Calculated properties

Calculations on LaAg<sub>2</sub>Al<sub>2</sub> intermetallic in I4/mmm (-0.75% biaxial strain in the (110) plane) with r2SCAN meta-GGA yield a cell parameter a of 4.536 angstrom, a c lattice constant of 10.39 angstrom, a theoretical density of 6.349 g cm⁻³, a mean distance to the closest neighbouring atom of 2.757 angstrom, a smallest first-neighbour distance of silver of 2.624 angstrom and a maximum first-shell bond length around silver of 2.624 angstrom.

Experiment gives Li2PtO3 (C2/m) a = 5.184 Å (on the paper's own axes). With r2SCAN meta-GGA, we obtain for the lithium platinum oxide Li<sub>2</sub>PtO<sub>3</sub> in C2/m (+2.25% uniaxial strain along [100]) a cell parameter a of 5.312 angstrom, a length of lattice vector b of 8.912 angstrom, a c lattice constant of 5.079 angstrom, a theoretical density of 7.601 g cm⁻³, a mean distance to the closest neighbouring atom of 2.057 angstrom and a smallest first-neighbour distance of platinum of 2.028 angstrom.